Computed values

SCAN run on monoclinic TiAl3 (titanium trialuminide) in C2/m finished: density of states N(E) averaged over approximately E_F ± 0.4 eV = 0.548 states/eV per atom
GGA-PBE run on orthorhombic MoB4 (molybdenum tetraboride) in Immm finished: density of states N(E) averaged over approximately E_F ± 0.2 eV = 0.081 states/eV per atom
GGA-PBEsol run on monoclinic ordered Hf0.375Ti0.625Si in Pm finished: ΔH_f = -0.86 eV atom⁻¹
rev-vdW-DF2 run on trigonal Mg3H4O5 in P-3m1, neutral vacant H site (site 1 of 2), 48 atoms per supercell finished: net magnetic moment of the simulation cell (spin only) = 1.001 Bohr magnetons, largest on-site spin moment = 0.493 Bohr magnetons
GGA-PBEsol run on tetragonal Ba2ZrPbO6 in I4/m finished: calculated band gap E_g = 2.18 eV
HSE run on orthorhombic TaVO5 in Pmn21 finished: calculated band gap E_g = 3.07 eV
GGA-PBEsol run on orthorhombic BaSrFe4P3Br3 in Amm2 finished: crystal density = 5.083 g/cc, average nearest-neighbor distance = 2.449 Å, a-axis lattice constant = 5.161 Å, b = 7.620 Å, lattice constant c = 12.97 Å, average distance from Ba to its 12 nearest neighbors = 3.434 Å
PBE+D4 run on wurtzite GaAs in P63mc, (11-20) surface, 6.0 Å film finished: electron affinity = 4.29 eV [experiment: GaAs (cubic, F-43m): electron affinity 4.07 eV]
PET-OMat-S+D3(BJ) (machine-learned potential) run on TaAs in I41md, (100) surface, 8.6 Å film finished: γ_surf = 2.94 J m⁻²
GGA-PBEsol run on trigonal BaCa2Sb2(11-20) surface in P-3m1, thickness t = 10.2 Å (remark: doubtful: it includes the strain energy of another functional's geometry) finished: γ_surf = 0.70 J m⁻²
MACE-MPA-0+D3(BJ) (machine-learned potential) run on monoclinic In2Ga2Al2Sb5As in Cm, two dopants in close proximity finished: defect pairing energy (negative when pairing is favourable) = -0.220 eV
r²SCAN run on InAlN2, (010) film, about 12 Å thick (on the ordered crystal's own axes), with Y for the outermost In finished: electron affinity = 1.87 eV
HSE run on tetragonal NbVO4 in I41md, neutral vacant Nb site, 36 atoms per supercell finished: net magnetic moment of the simulation cell (spin only) = 7 Bohr magnetons, largest on-site spin moment = 1.463 Bohr magnetons
r²SCAN run on phenacite-type trigermanium tetranitride(0001) surface, thickness t = 7.7 Å finished: electron affinity = 4.99 eV
GGA-PBE run on hexagonal WSSe in P-6m2, neutral vacant Se site, vs. pure elements, 24 atoms/cell (remark: doubtful: it includes the strain energy of another functional's geometry) finished: E_f = 2.45 eV
GGA-PBEsol run on phi-AgIn2(101) surface in I4/mcm, thickness t = 4.5 Å (remark: doubtful: it includes the strain energy of another functional's geometry) finished: γ_surf = 0.74 J m⁻²
rVV10 run on trigonal LiCuClBr(11-20) surface in P3m1, thickness t = 15.5 Å finished: ionization energy = 5.13 eV
GGA-PBEsol run on GaVSe4 in C2 finished: calculated band gap E_g = 0.00 eV
GGA-PBEsol run on β-ThNi2P2(100) surface, thickness t = 10.2 Å finished: E_vac − E_F = 4.05 eV
GGA-PBEsol run on orthorhombic In2AlBSb4 in Pmm2 finished: cell volume per atom = 29.0 Å3/atom
rev-vdW-DF2 run on rock-salt zirconium(III) nitride(001) surface in Fm-3m, thickness t = 11.4 Å finished: E_vac − E_F = 2.55 eV [experiment: ZrN (Fm-3m): work function 3.9 eV]
GGA-PBE run on hexagonal ordered Ta0.5Nb0.5C(11-20) surface in P-6m2, thickness t = 5.6 Å finished: E_vac − E_F = 4.03 eV
GGA-PBE run on triclinic GaAlS3 in P-1, neutral antisite S on the Al sublattice, 30 atoms per supercell finished: net magnetic moment of the simulation cell (spin only) = 0.999 Bohr magnetons, largest on-site spin moment = 0.246 Bohr magnetons
optB86b-vdW run on rhombohedral TiPS3 in R-3, two-dimensional structure, 2 ML (remark: doubtful) finished: net magnetization = 0.13 μ_B/atom
GGA-PBE run on orthorhombic KBa2AsBr2 in Amm2 finished: a-axis lattice constant = 12.60 Å, b = 4.646 Å, lattice constant c = 8.043 Å, crystal density = 3.869 g/cc, average nearest-neighbor distance = 3.323 Å, average distance from K to its 6 nearest neighbors = 3.393 Å
r²SCAN run on 2H-Si0.5Ge0.5(10-10) surface, 10.1 Å thick hydrogen-passivated film finished: electron affinity = 3.47 eV
GGA-PBE run on Zn2SeTe in P3m1 finished: a-axis lattice constant = 4.208 Å, lattice constant c = 6.912 Å
GGA-PBEsol run on orthorhombic YScAl2N4 in Cmmm finished: directional harmonic mean hole mass ⟨1/m_h*⟩⁻¹ = 0.269 m_0
HSE03 run on AlN in F-43m, (110) surface, 9.3 Å film finished: calculated smallest valence-to-conduction band gap at the same k-point = 3.821 eV [experiment: AlN (F-43m): smallest direct gap 5.93 eV (film, spectroscopic ellipsometry)]
LAK run on cubic trisilicon tetranitride, neutral vacant Si site (4-fold site), 28-site supercell, μ_N at the N-rich limit (remark: doubtful: it includes the strain energy of another functional's geometry) finished: E_f = 6.58 eV
LDA run on ordered MoSe0.25S0.75Te, two-dimensional structure (remark: doubtful) finished: ionization energy = 6.03 eV
GGA-PBE run on monoclinic ordered Al0.125In0.875P0.75As0.25 in C2 finished: electron effective mass = 0.04 m_0